Simulation summary

In experiments on CuSbS2 (Pnma), the formation enthalpy is -119 kJ/mol (298 K, EMF). According to PBE, CuSbS2 in R3m has a ΔEf of -0.02 eV/atom.
According to r2SCAN+D4, InGa4AlAs6 in R3 has an average volume per atom of 23.4 Å3/atom.
Experiment gives Ga2AlN3 (alloy, P63mc) a band gap of 4.09 eV (film, photoluminescence peak). According to HSE06@PBE, Ga2AlN3 in Cmc2_1 (under biaxial strain of -2.4% in the (001) plane, other dimensions fixed) has a computed band-gap energy of 4.28 eV.
At the PBE level, B11 TiAg in P4/nmm (under biaxial strain of +1.5% in the (001) plane, other dimensions fixed) (remark: doubtful) shows an average Fermi velocity of 2.703 10⁵ m/s.
Experimentally, PtSi (Pnma) has a = 5.61, b = 3.6, c = 5.95 Å (powder, X-ray diffraction, on the paper's own axes) and a density of 12.4 g/cm³ (300 K). According to PBEsol, orthorhombic PtSi has an a of 5.580 Å, a length of lattice vector b of 3.603 Å, a lattice parameter c of 5.925 Å, a ρ of 12.44 g/cm^3 and a mean nearest-neighbour distance of 2.423 Å.
According to PBE, NaAg2 in Fd-3m (2.5 GPa) (remark: doubtful; without LO-TO splitting) has an ω_max(Γ) of 225 1/cm.
According to PBE, GeSiN2O in P2_1 ((100) plane strained biaxially by -1%) has a strain perpendicular to the (100) plane of 0.566 %.
According to PBE, TaTi3Si4 in Pmmm (remark: doubtful: it includes the strain energy of another functional's geometry) has a ΔEf of -0.43 eV/atom.